Q: What does r²SCAN give for Rb₃BrF₂ in P-3m1?
A: The enthalpy of formation is -2.5 eV per atom.

Q: What does r²SCAN give for magnesium azide (Mg(N₃)₂) in Pnnm?
A: The enthalpy of formation is 0.0 eV per atom.

Q: What does r²SCAN give for Sr₂LuNbO₆ double perovskite?
A: The enthalpy of formation is -3.4 eV per atom.

Q: What does r²SCAN+rVV10 give for WOI₄ in I4/m?
A: The enthalpy of formation is -0.6 eV per atom.

Q: What does r²SCAN+rVV10 give for K₂CdSn₄ in Imm2?
A: The enthalpy of formation is -0.2 eV per atom.

Q: What does r²SCAN give for Na₂Nb₄O₁₁ in C2?
A: The enthalpy of formation is -2.8 eV per atom.

Q: What does r²SCAN give for TiCoNiBe₃ in P-6m2?
A: The enthalpy of formation is -0.3 eV per atom.

Q: What does r²SCAN+U give for rock-salt MnO in Fm-3m?
A: The enthalpy of formation is -2.0 eV per atom.
As measured, it has a formation enthalpy of -385 kJ/mol (298 K).